Be2MgCl6 [C2] by r2SCAN+rVV10 → computed least direct gap 6.61 eV
TiCaGeO5 [Cc] by HSE06 hybrid DFT → computed least direct gap 4.84 eV, density 4.10 g/cm³
CaGeTe2 [R-3m] by HSE06 hybrid DFT → computed least direct gap 2.08 eV
NaNH2 [Amm2] by HSE06 hybrid DFT → computed least direct gap 4.14 eV
PdRb2O2 [I4/mmm] by HSE06 hybrid DFT → computed least direct gap 1.83 eV
NbNaN2 [R-3m] by r2SCANh → computed least direct gap 2.19 eV, density 5.05 g/cm³
Ce2SbON [I-4m2] by HSE06 hybrid DFT → computed least direct gap 0.30 eV
BaSbO3 [R-3] by HSE06 hybrid DFT → computed least direct gap 2.73 eV; vs lab value: BaSbO3 (breathing-distorted cubic perovskite, Fm-3m): smallest direct gap 2.54 eV (powder, 300 K, diffuse reflectance spectroscopy)